r²SCAN predicts that Li2ZnGeO4 (space group Pc) has a calculated density of 4.16 g/cm^3, a formation energy ΔE_cp relative to the most competing phases of -35 meV/atom and a cohesive energy per atom of 4.53 eV/atom.
learned potential, on a structure that it relaxed and DFT didn't predicts that a (112̄0) slab of Mo₅N₆ (molybdenum nitride) (space group #193) (slab: large) has an E_ads(H) from an ML potential on its own relaxed geometry without DFT relaxation of -0.81 eV, an E_ads(N) from an ML potential on its own relaxed geometry without DFT relaxation of -0.26 eV and a MLIP-predicted adsorption energy difference (H minus N) at the MLIP-optimized geometry without DFT reoptimization of -0.54 eV.
r²SCAN gives KBa₅BiZn₃Ge₅O₁₉(O₂) (space group #4) a K_0 of 68 GPa.
r²SCAN predicts that CrTi3O8 (space group Pmmm) has a calculated density of 4.39 g/cm^3, a formation energy ΔE_cp relative to the most competing phases of 43 meV/atom, a cohesive energy per atom of 6.34 eV/atom and an electronic density of states at the Fermi level N(E_F) of 0.14 per eV per atom.
r²SCAN predicts that the (100) surface of CaReO4 (space group I41/amd) (remark: perhaps lowered by a distortion) has a surface energy of 0.37 J m-2.
RPBE gives a (111) slab of 3C-Ag a ΔE_S (RPBE) of -0.17 eV.
r2SCANh gives La₉Ta₂PoO₂₁ (space group #12) a ΔH_f of -3.40 eV/atom.
r2SCAN+rVV10 predicts that 3R-MoS2 (space group R3m) has a total magnetic moment per atom of 0.00 μ_B/atom.
r²SCAN gives Hf₂TiN (hafnium titanium nitride) (space group #71) a total magnetic moment per atom of 0.00 μ_B/atom.
HSE predicts that wurtzite-derived BeCN₂ has a theoretical smallest valence-to-conduction band separation at the same k-point of 7.18 eV.
r²SCAN predicts that the (110) surface of ScNbFeAl3 (space group Cm) has a surface energy of 1.68 J m-2.
HSE gives Cu₂HgSnSe₂S₂ (space group #5) a theoretical smallest valence-to-conduction band separation at the same k-point of 0.51 eV and a theoretical band gap in the presence of spin-orbit coupling of 0.48 eV.
r²SCAN predicts that rock-salt NdN has a ΔH_f of -1.59 eV/atom. As measured, NdN (Fm-3m) has a formation enthalpy of -327 kJ/mol (rock salt).
r²SCAN predicts that Hg₂Nb₂O₇ (mercury niobium oxide) (space group #15) has a volume per atom of 13.7 A^3/atom.
HSE predicts that InAlO₃ (indium aluminum oxide) (space group #33) has a minimum vertical separation between the two lowest conduction bands near the CBM (HSE06, up to 5 eV) of 2.05 eV.
G0W0 from r2SCAN predicts that calcite-type InBO₃ (start: r²SCAN) has a smallest direct quasiparticle gap from G0W0 on top of r2SCAN of 6.05 eV and an E_g,dir − E_g (G0W0 on r2SCAN) of 0.49 eV.
r2SCAN+rVV10 predicts that GdAg₈In₇Te₁₂Se₄ (space group #1) has a shear modulus of 11 GPa and an elastic modulus of 30 GPa.
r²SCAN gives Zn₄P₆ON₁₂ (space group #217) a ΔH_f of -0.69 eV/atom.
r²SCAN predicts that the (001) surface of K2OsO4 (space group I4/mmm) has a work function Φ of 2.55 eV.
r²SCAN gives Zn₃MoN₄ (zinc molybdenum nitride) (space group #31) a calculated density of 5.95 g/cm^3, a formation energy ΔE_cp relative to the most competing phases of -128 meV/atom and a cohesive energy per atom of 3.99 eV/atom.
r²SCAN predicts that Os₂B₃ (osmium boride) (space group #194) has a K_0 of 345 GPa. In experiments on Os2B3 (P63/mmc), the bulk modulus is 396 GPa (equation of state).
r²SCAN gives Nb₁₄BeAl₆C₇ (niobium beryllium aluminum carbide) (space group #176) a total magnetic moment per atom of 0.00 μ_B/atom.
r²SCAN gives KCuTe (space group P63/mmc) a calculated density of 4.45 g/cm^3, a formation energy ΔE_cp relative to the most competing phases of -4 meV/atom and a cohesive energy per atom of 3.04 eV/atom.
r2SCAN+rVV10 predicts that a (101̄) slab of Zn₂SbN₃ (space group #12) has a surface energy of 1.14 J m-2.
optB86b-vdW predicts that CuTiSe₂ (copper titanium selenide) (space group #6) has a max. atomic moment of 0.74 μ_B, a saturation magnetic polarisation J_s of 0.15 T and an unsigned degree of spin polarisation at E_F of 48 %.
GGA-PBEsol gives Ti₁₅S₁₆ (titanium sulfide) (space group #8) a calculated density of 4.46 g/cm^3, a formation energy ΔE_cp relative to the most competing phases of 35 meV/atom and an electronic density of states at the Fermi level N(E_F) of 0.31 per eV per atom.
r²SCAN predicts that LuNiAg intermetallic (space group #63) has a volume per atom of 18.0 A^3/atom.
r²SCAN predicts that NaPaO₃ (sodium protactinium oxide) (space group #148) has a total magnetic moment per atom of 0.00 μ_B/atom.
HSE predicts that KNb₃O₈ (potassium niobium oxide) (space group #63) has a theoretical energy band gap of 4.20 eV. In experiments on it, the optical gap is 3.06 eV (solid-state synthesis, photocatalyst powder).
r2SCAN+rVV10 predicts that NbPt₃ intermetallic (space group #139) has a shear modulus of 118 GPa and an elastic modulus of 310 GPa.
r2SCAN+rVV10 predicts that Rb2LiCuMg2Te3Se (space group P1) has a calculated density of 4.29 g/cm^3, a formation energy ΔE_cp relative to the most competing phases of 25 meV/atom and a cohesive energy per atom of 3.23 eV/atom.
HSE gives Be₂GaPN₄ (space group #121) a minimum vertical separation between the two lowest conduction bands near the CBM (HSE06, up to 5 eV) of 1.67 eV.